Compound  Symmetry  Case  Functional  Remark  Result  experimental value
Ti3Co2(110) surface  P4/mmm, no. 123  6.2 Å slab  MEAM (force field)  -  surface energy 2.7 J/m²  -
MgCeNi4  F-43m, no. 216  -  r2SCAN meta-GGA  doubtful: the moment doesn't fit the electron count, so bands are partly filled on this k-mesh  largest spin moment on one atom 0.125 μB  -
chalcopyrite silver aluminium sulfide  -  substitutional vanadium on the aluminum site, substitution level 1/8  r2SCAN+D3(BJ)-ATM  -  substitution energy 0.9 eV  -
YAu2In(11-20) surface  P6_3/mmc, no. 194  9.4 Å slab  DFT (PBEsol)  -  density of states within about 0.2 eV of the Fermi level 0.651 states/eV per atom  -
NbFeIrNi  Pmmm  Pd substituting for Ni, 1 in 8  r2SCAN+rVV10  -  density of states within about 0.4 eV of the Fermi level 0.469 states/eV per atom; spin polarisation near the Fermi level -42.81 %; net spin moment of the cell 14.74 μB; largest spin moment on one atom 2.561 μB  -
Ag3SiTe4  Pmn2_1, no. 31  -  MACE-MPA-0 (machine-learned potential)  -  shear modulus (Hill average) 8.44 GPa; Young's modulus (Hill average) 23.37 GPa; Poisson's ratio (Hill average) 0.384; longitudinal speed of sound in a polycrystal 2.818 km/s; transverse speed of sound in a polycrystal 1.224 km/s; elastic Debye temperature 130.0 K  -
Y2PtTe  -  (11-20) film, about 10 Å thick (on the ordered crystal's own axes)  HSE06 hybrid DFT  -  work function 3.4 eV  -
MgSe (magnesium selenide)  Pmmn, no. 59  -  r2SCAN0  -  calculated widest gap near the Fermi level 4.606 eV; calculated gap between filled and empty levels 4.606 eV  MgSe (zinc blende, F-43m): band gap 4.05 eV (300 K)
RbSb(001) surface  P2_12_12_1, no. 19  19.1 Å slab  r2SCAN meta-GGA  -  electron affinity 1.3 eV  -
In2Ga2N3As(11-20) surface  P3m1, no. 156  5.3 Å slab  DFT (PBEsol)  -  calculated smallest direct gap 0.625 eV  -
Cs3RbAg2Bi2  Pm  -  WC  -  calculated widest gap near the Fermi level 0.694 eV; calculated gap between filled and empty levels 0.694 eV  -
LiAlSe2  Pna21  neutral Se vacancy (site 2 of 2), 32-atom cell  DFT (PBEsol)  -  calculated widest gap near the Fermi level 2.572 eV; calculated gap between filled and empty levels 2.572 eV  undoped LiAlSe2 (Pna21): band gap 3.6 eV (powder, optical band gap)
In6NP5  P3m1, no. 156  neutral oxygen at an interstitial site (O_i), vs. pure elements, 36 atoms/cell  DFT-LDA  -  formation energy -1.4 eV  -
InGaSeTe  P63mc  -  rVV10  -  calculated gap between filled and empty levels 0.101 eV  -
AlB2-type yttrium diboride  -  -  DFT (PBEsol)  -  bulk modulus 173 GPa  -
Cd2BiAsO6  Cmc2_1, no. 36  neutral lithium at an interstitial site (Li_i), vs. pure elements, 40 atoms/cell  SevenNet-0 (machine-learned potential)  -  formation energy -1.6 eV  -
TiMo2NbTe3Se5  Pm  -  r2SCAN+rVV10  -  mean distance from Se to its 3 nearest neighbours 2.552 Å; mean distance from Te to its 3 nearest neighbours 2.774 Å  -
LiScTi2O6  Pmc21  Zn substituting for Li, 1 in 4  r2SCAN+rVV10  -  net spin moment of the cell 1 μB; largest spin moment on one atom 0.144 μB  -
Pt2Si (diplatinum silicide)  P31m, no. 157  substitutional nickel on the platinum site (Ni_Pt) (11-fold site), substitution level 1/18  DFT (PBEsol)  -  substitution energy 0.2 eV  -
Zr2TiS6  C2/m, no. 12  -  PET-MAD-S 1.6+D3(BJ) (machine-learned potential)  without LO-TO splitting  highest zone-center phonon 354 cm⁻¹  -
Fe  Fm-3m  (111) surface, 7.9 Å film  rMS-RPBEl  -  density of states within about 0.2 eV of the Fermi level 1.212 states/eV per atom; spin polarisation near the Fermi level -72.41 %  -
Rb2Cd2OSe2(010) surface  C2/m, no. 12  10.6 Å slab  r2SCAN+D4  doubtful: it includes the strain energy of another functional's geometry  surface energy 0.5 J/m²  -
Zr2Co6B  Fm-3m, no. 225  neutral vacant zirconium site (Va_Zr), vs. pure elements, 36 atoms/cell  r2SCAN meta-GGA  -  formation energy 4.6 eV  -
Au2SnSb  R3m  (11-20) surface, 6.2 Å film  HISS+SOC  doubtful: it includes the strain energy of another functional's geometry  surface energy 0.5 J/m²  -
LiTl2FeF6  Fm-3m, no. 225  -  PBEsol+DMFT  -  largest lasting moment of a d shell in the paramagnet 4.819 μB; largest instantaneous moment of a d shell 4.836 μB  -
Y2ZrP3(100) surface  I4/mmm, no. 139  9.7 Å slab  DFT-LDA  -  work function 3.9 eV  -
Pd3Se8  R-3  Fe substituting for Pd, 1 in 9  DFT (PBEsol)  doubtful: the cells may differ in a second way, such as a distortion that only some of them made, so their differences needn't come from the stated change  substitution energy -0.3 eV  -
BaAl4O7  Pmn2_1, no. 31  substitutional gallium on the aluminum site (Ga_Al) (site 2 of 2), dopant: Ga, 12.5%  WC  -  calculated widest gap near the Fermi level 3.962 eV; calculated gap between filled and empty levels 3.962 eV  -
stannite Cu2CdSiTe4  I-42m, no. 121  substitutional selenium on the tellurium site (Se_Te), substitution level 1/16  DFT-LDA  doubtful: it includes the strain energy of another functional's geometry  substitution energy -0.3 eV  -
Cu3Ge  Pm-3m  -  DFT (PBEsol)  -  density of states within about 0.2 eV of the Fermi level 0.319 states/eV per atom; mean Fermi velocity 9.690 10⁵ m/s  -
ZrTaIr2  P4/mmm, no. 123  -  r2SCAN+SOC  -  density of states within about 0.2 eV of the Fermi level 0.721 states/eV per atom; mean Fermi velocity 3.969 10⁵ m/s  -
Hf4S7Se  Cm, no. 8  2D sheet, number of layers: 1  r2SCAN+D3(BJ)  -  cleavage energy 0.3 J/m²  -